{"formula": "Cd2ZnSe3", "sg": "P31m, No. 157", "case": "(10-10) surface plane, 6.3 Å thick film", "xc": "GW (G₀W₀@r2SCAN)", "calculated Eg [eV]": 3.84, "expt.": "bulk Cd2ZnSe3 (alloy, P63mc): band gap = 1.99 eV (295 K, photoluminescence)"}
{"formula": "Zr2IrPt3Si4", "sg": "P-4m2, No. 115", "case": "neutral native silicon interstitial, 40-atom cell, μi = μi(pure element)", "xc": "DFT (LDA)", "remark": "doubtful: it includes the strain energy of another functional's geometry", "formation energy E_f [eV]": 2.65}
{"formula": "In3GaP4", "sg": "R3m, No. 160", "case": "selenium-on-phosphorus substitution (site 4 of 8), 1 of 24 replaced", "xc": "DFT-r2SCAN", "lattice parameter a [Å]": 4.113, "lattice parameter c [Å]": 80.74, "average distance from the dopant site to its 4 nearest neighbors [Å]": 2.712, "relative change in volume per atom [%]": 1.086}
{"formula": "Ag2Al", "sg": "P4/nmm, No. 129", "case": "(100) surface plane, 5.7 Å thick film", "xc": "MS-PBEl", "remark": "doubtful: it includes the strain energy of another functional's geometry", "surface energy γ [J/m²]": 0.82}